Computed values

Crystal; Space group; System; Method; Remark; Result; measured
CsTlCu2Br4; I222, orthorhombic; -; PBEsol; -; "v_t (polycrystal) 0.698 km s⁻¹; θ_D from elastic constants 72.97 K"; -
ScFe2In; Fm-3m, cubic; -; LDA; -; "density of electronic states g(E) within roughly 0.2 eV on either side of the Fermi level 1.381 states/eV per atom; average v_F 1.621 10⁵ m/s; spin polarisation near the Fermi level -85.10 %; maximum local spin moment 1.075 μ_B"; -
CuSnP2; I-42d, tetragonal; -; r2SCAN; -; formation energy per atom -0.05 eV atom⁻¹; -
Li3CoO4; Cmmm, orthorhombic; -; SevenNet-l3i5 (machine-learned potential); "not the ground state; without LO-TO splitting"; ω_max(Γ) 629 cm-1; -
Ga5P2As2Sb; R3m; -; PET-MAD-S 1.6 (machine-learned potential); -; average volume per atom 22.9 Å^3/atom; -
CuInGeS4; I-4, tetragonal; using the CuInSiS4 cell parameters; PBEsol; without LO-TO splitting; ω_max(Γ) 387 cm-1; -
Tl2ZrBr6; R-3, rhombohedral; -; LDA; -; electron band mass 1.44 m₀; -
Li2TeI6; R-3, rhombohedral; -; r²SCAN+D3(BJ); without LO-TO splitting; ω_max(Γ) 236 cm-1; -
ZrNbNiSi3; Amm2, orthorhombic; -; PBEsol; -; min. optical phonon freq. at Γ (imag. as negative) 127.6 cm-1; -
AgScGeS4; I-4; -; HSE06; -; "theoretical density 3.272 g/cm^3; average nearest-neighbor distance ⟨d_NN⟩ 2.302 Å; unit-cell parameter a 5.990 Å; c-axis length 10.01 Å; mean Sc-site bond distance (CN = 4) 2.461 Å"; -
ZrTi5N6; P4/mmm; -; r²SCAN+SOC; -; density of electronic states g(E) within roughly 0.4 eV on either side of the Fermi level 0.402 states/eV per atom; -
WPt3; Pm-3m, cubic; -; AM05; -; average volume per atom 15.0 Å^3/atom; -
HfVPtS6; P3m1; -; LDA; -; maximum local spin moment 1.060 μ_B; -
Rb2ZnSnTe4; I-42m, tetragonal; -; HSE06; -; calculated band gap E_g 1.57 eV; -
CuPt-type InGaP2; -; biaxial ε_∥ = +1%, (10-10) plane; PBEsol on HSE06 bands + spin-orbit coupling; -; "μ_n (directional avg., T = 300 K) 2339 cm² V⁻¹ s⁻¹; 300 K electron mobility averaged within the strain plane 2228 cm² V⁻¹ s⁻¹; electron mobility perpendicular to the strained plane at 300 K 2562 cm² V⁻¹ s⁻¹; p-type carrier mobility at 300 K (orientational average) 249.9 cm² V⁻¹ s⁻¹; average hole drift mobility in the plane of strain at 300 K 124.5 cm² V⁻¹ s⁻¹; hole drift mobility perpendicular to the plane of strain (T = 300 K) 500.8 cm² V⁻¹ s⁻¹"; Ga0.5In0.5P (alloy, F-43m): electron mobility 3000 cm²/(V s) (2e+15 carriers per cm³, 300 K, undoped, n-type), hole mobility 40 cm²/(V s) (1e+18 carriers per cm³, 300 K, p-type, Zn-doped)
ScMoV4; F-43m, cubic; -; vdW-DF2; doubtful: it includes the strain energy of another functional's geometry; formation energy per atom 0.11 eV atom⁻¹; -
SrPdAlSi2; I-4m2, tetragonal; -; SevenNet-0 (machine-learned potential); without LO-TO splitting; ω_max(Γ) 318 cm-1; -
BaMgB2O5; C2, monoclinic; biaxial ε_∥ = -1%, (100) plane; PBEsol; -; "strain energy 0.859 meV atom⁻¹; half-trace of the in-plane stress tensor (compression negative) -1.077 GPa"; -
Na2SeO4; I-42m, tetragonal; using the Na2TeO4 cell parameters; HSE06; -; calculated direct band gap 5.791 eV; -
CdMg3O4; P-4m2, tetragonal; -; PBEsol; -; average volume per atom 12.9 Å^3/atom; -
SiO2; P6322, hexagonal; -; PBEsol; -; calculated direct band gap 5.593 eV; SiO2 (P42/mnm): optical gap 8.75 eV (single crystal, 290 K, optical absorption threshold)
CaMn2Sn2; I4/mmm, tetragonal; -; HSE06; -; "v_t (polycrystal) 2.165 km s⁻¹; θ_D from elastic constants 246.4 K"; -
IrPtSn4; P4/mmm, tetragonal; -; SG4; -; calculated band gap E_g 0.00 eV; -
InAlN2; P3m1; +1.5% uniaxial strain along [0001]; vdW-DF-cx; -; electron band mass 0.15 m₀; -
AgCuZnGeTe4; I-4; +1.5% biaxial strain in the (001) plane, other dimensions held; MACE-MPA-0 (machine-learned potential); -; "strain energy 3.467 meV atom⁻¹; half-trace of the in-plane stress tensor (compression negative) 1.196 GPa"; -
In2Ga2STe3; P3m1, trigonal; biaxial ε_∥ = +3%, (0001) plane; r²SCAN+D3(BJ); -; "strain energy 13.84 meV atom⁻¹; half-trace of the in-plane stress tensor (compression negative) 2.287 GPa"; -
MoFe2Al; Fm-3m, cubic; -; PET-OMat-S (machine-learned potential); "not the ground state; without LO-TO splitting"; ω_max(Γ) 338 cm-1; -
In3AlP2As2; P3m1, trigonal; -4.5% uniaxial deformation along [1-100]; HSE06; -; average volume per atom 25.1 Å^3/atom; -
W2RuNi; Pmm2; +1% uniaxial strain along [001]; PET-OMat-S (machine-learned potential); without LO-TO splitting; ω_max(Γ) 223 cm-1; -
Ba2ZrTiO6; Fm-3m, cubic; +1.5% uniaxial deformation along [111]; PBEsol; -; average volume per atom 13.6 Å^3/atom; -
OsAlO4; P21/c, monoclinic; -; HSEsol; doubtful; calculated band gap E_g 0.63 eV; -
MnNi7; Fm-3m; -; LDA; -; "density of electronic states g(E) within roughly 0.2 eV on either side of the Fermi level 1.484 states/eV per atom; spin polarisation near the Fermi level -36.84 %; maximum local spin moment 2.841 μ_B"; -